crystal & space group & case & method & remark & result & experiment \\
\hline
monoclinic Fe₄Ni & No. 12 & - & EAM (force field) & without LO-TO splitting & highest zone-center phonon frequency 370 cm⁻¹ & - \\
orthorhombic IrSbS & No. 31 & (110) surface, film 12.1 angstroms in thickness & PET-OMat-S (machine-learned potential) & - & surface energy 0.9 J/m² & - \\
SnBiSbTe₄ & - & two-dimensional crystal & PBE & - & electron affinity 4.2 eV & - \\
hexagonal InCu₂Sb & No. 187 & (112̄0) surface, film 8.4 angstroms in thickness & r²SCAN+rVV10 & - & density of states within about 0.2 eV of the Fermi level 0.479 states/eV per atom & - \\
Mg2GeSiN4 & P21 & - & PBEsol & - & computed widest gap near the Fermi level 3.409 eV; computed gap between filled and empty levels 3.409 eV & - \\
ε-Ag₃Sn & No. 59 & (100) surface, film 7.3 angstroms in thickness & PBE & - & mean distance to the nearest neighbour 2.979 Å; distance between the film's outermost nuclei 5.100 Å; shortest distance between two atoms 2.916 Å & - \\
Co5Ni & P2/m & - & LDA & doubtful: it includes the strain energy of another functional's geometry & formation energy 0.0 eV per atom & - \\
monoclinic In₂Al₃As₄Sb & No. 8 & - & r²SCAN0 & - & computed widest gap near the Fermi level 0.956 eV; computed gap between filled and empty levels 0.956 eV & - \\
MnSb & P63/mmc & (10-10) surface, 3.4 Å film & vdW-DF2 & - & density of states within about 0.2 eV of the Fermi level 0.440 states/eV per atom; spin polarisation near the Fermi level -41.87 %; largest spin moment on one atom 3.608 μB & - \\
orthorhombic PdNiGe₂ & No. 25 & (110) surface, film 7.3 angstroms in thickness & PBE & - & work function 4.6 eV & - \\
orthorhombic TiSnO₄ & No. 65 & (010) surface, film 6.7 angstroms in thickness & LDA & - & surface energy 0.8 J/m² & - \\
orthorhombic iridium monosilicide & - & - & MACE-MPA-0 (machine-learned potential) & - & volume 14 Å³ per atom & volume = 13.99 Å³/atom (diffraction) \\
MoCrS4 & P-6m2 & neutral S vacancy (next to 3 Cr), 24-atom cell, from the pure elements & r²SCAN+rVV10 & doubtful: the cell isn't fully relaxed & formation energy 1.8 eV & - \\
Pb4CdSTe4 & R3m & (11-20) surface, 4.4 Å film & SCAN & doubtful: it includes the strain energy of another functional's geometry & surface energy 0.2 J/m² & - \\
trigonal AlBN₂ & No. 156 & (112̄0) surface, film 4.3 angstroms in thickness & PBEsol & - & computed smallest direct gap 1.928 eV & - \\
monoclinic tungsten sulfoselenide & No. 12 & two-dimensional crystal, 4L & PBE+D3(BJ) & - & electron affinity 3.9 eV & - \\
tetragonal sodium lanthanum titanate & No. 121 & - & r2SCAN & - & computed widest gap near the Fermi level 2.495 eV; computed gap between filled and empty levels 2.495 eV & - \\
orthorhombic HfWO₄ & No. 31 & (100) surface, film 4.5 angstroms in thickness & LDA & doubtful: it includes the strain energy of another functional's geometry & surface energy 2.1 J/m² & - \\
cobalt & - & (111) surface slab, about 14 Å thick, with platinum in place of the outermost cobalt & PBE & - & mean distance to the nearest neighbour 2.472 Å; height between the outermost atoms 12.62 Å; distance from a replaced site to the nearest atom of the rest of the film 2.687 Å & - \\
WMoTe4 & Cm & sheet, 3 layers & PBE+D3(BJ) & - & computed band gap 0.8 eV & - \\
α-germanium monotelluride & - & (112̄0) surface, film 8.3 angstroms in thickness & revPBE+SOC & - & electron affinity 3.9 eV & GeTe (R3m): electron affinity = 4.2 eV (2e+20 carriers per cm³, from Al-Al2O3-GeTe junction, tunnelling) \\
monoclinic HfZrTi₂Si₈ & No. 8 & - & WC & - & density of states within about 0.4 eV of the Fermi level 0.292 states/eV per atom & - \\
tetragonal Zr₈N₅ & No. 115 & Sn_{Zr} center (site 1 of 4), x_Sn = 12.5% & r²SCAN+rVV10 & - & density of states within about 0.4 eV of the Fermi level 0.416 states/eV per atom & - \\
tetragonal Ca₂Bi & No. 139 & (001) surface, film 8.5 angstroms in thickness & PBE & - & ionization potential 2.9 eV & - \\
trigonal Hf₂SSe₂Te & No. 156 & Te_{S}⁰ center, +1.2% biaxial strain in the (0001) plane of the ordered structure, 24-atom supercell, referenced to the pure elements & PBE+D3(BJ) & - & formation energy 1.4 eV & - \\
orthorhombic Ru₂CuAl & No. 31 & Ge_{Al} center, x_Ge = 25% & PBEsol & - & density of states within about 0.4 eV of the Fermi level 0.966 states/eV per atom & - \\
rhombohedral GaAlN₂ & No. 160 & C_{N} center (next to 1 Al and 3 Ga), 1 of 14 replaced & SevenNet-0 (machine-learned potential) & - & substitution energy 3.2 eV & - \\
Pt4S4TeSe3 & - & Ga substituting for Pt (next to 3 S and 3 Se) in a sheet, 8.33% Ga & PBE & doubtful & net spin moment of the cell 0.489 μB; largest spin moment on one atom 0.075 μB & - \\
tetragonal CoNi₂Al₃ & No. 123 & (110) surface, film 8.0 angstroms in thickness & PET-OMAD-S (machine-learned potential) & - & surface energy 1.9 J/m² & - \\
trigonal In₃GaN₃As & No. 156 & V_{Ga}⁰ center, 32-atom supercell, referenced to the pure elements & r2SCAN & doubtful & formation energy 3.3 eV & - \\
monoclinic Si₅C₄Ge & No. 8 & N_{C} center (site 4 of 4), x_N = 25% & PBEsol & - & density of states within about 0.4 eV of the Fermi level 0.186 states/eV per atom & - \\
ZrSi2 & Cmcm & - & LDA & doubtful: it includes the strain energy of another functional's geometry & formation energy -0.7 eV per atom & formation enthalpy = -159 kJ/mol, or -0.549 eV/atom (C49, 298 K) \\